First-principles data

| Formula | Symmetry | System | Functional | Remark | Result | measured |
|---|---|---|---|---|---|---|
| GeSi5C6 | P31m | - | PBE | - | enthalpy of formation -0.16 eV per atom | - |
| CoAgGaSb | Pmn2$_1$, no. 31 | - | PBE | - | lattice parameter along the a axis 3.812 Å; lattice parameter b 7.081 Å; unit-cell edge length c 5.205 Å; density 8.470 g/cm3; ⟨d$_{NN}$⟩ 2.534 Å | - |
| Na3AgS2 | Ibam | +1% biaxial strain in the (001) plane | RPBE | - | volume 25.5 Å³/atom | unstrained Na3AgS2 (Ibam): volume = 23.06 Å³/atom (diffraction) |
| ErNi4As12 | Im-3 | - | PBE | - | lattice parameter along the a axis 8.484 Å | - |
| Cu$_2$ZrSiO$_6$ | R3, no. 146 | - | MACE-MPA-0 (machine-learned potential) | - | volume 11.0 Å³/atom | - |
| ordered Ge$_{0.25}$Si$_{0.75}$O$_2$ | Cmmm, no. 65 | (001) in-plane biaxial strain of +1.6% | SevenNet-0 (machine-learned potential) | - | volume 8.6 Å³/atom | - |
| In$_3$Ge$_2$ | R$\bar{3}$m, no. 166 | - | rev-vdW-DF2 | doubtful: it includes the strain energy of another functional's geometry | enthalpy of formation 0.14 eV per atom | - |
| AlNbO$_4$ | P2/c, no. 13 | - | HSE06@PBE | - | theoretical minimum vertical band gap 5.385 eV | - |